DFT results

trigonal PdCo3 (No. 164) by PET-OMat-S (machine-learned potential) => volume per atom 12.2 Å^3/atom
MgH2 (Fm-3m) by MS2 => density of states within about 0.2 eV of the Fermi energy 0.055 states/eV per atom, energy relative to the rutile phase 114.0 meV per atom
Hf2ZrCN2 (I4/mmm), -0.8% biaxial strain in the (001) plane by GGA-PBE => volume per atom 12.0 Å^3/atom
monoclinic Zn2Na2O3 (No. 14), -1.2% biaxial strain in the (100) plane by CHGNet 0.3.0 (machine-learned potential) => volume per atom 13.2 Å^3/atom; vs experimental value: unstrained Zn2Na2O3 (P21/c): volume 12.91 Å³/atom (diffraction)